Calculated properties

- half-Heusler AlLiGe: DFT (PBEsol) (remark: without LO-TO splitting) highest optical phonon frequency at Γ 338 cm^-1
- indium phosphide (InP), +2.4% uniaxial strain along [110]: PET-MAD-S 1.6 (machine-learned potential) elastic strain energy 3.305 meV/atom, uniaxial tensile stress (negative in compression) 1.831 GPa
- CsO [Immm], +2.4% biaxial strain in the (001) plane: PET-MAD-S 1.6 (machine-learned potential) V/N 27 Å^3/atom; vs observed: unstrained CsO (Immm): volume 26.11 Å³/atom (diffraction)
- wurtzite zinc selenide [P63mc], at 1 GPa: DFT (PBEsol) hole effective mass (harmonic mean over directions) 0.263 m_e; vs observed: ZnSe (F-43m) at ambient pressure: hole mass 0.6 m_e (density-of-states)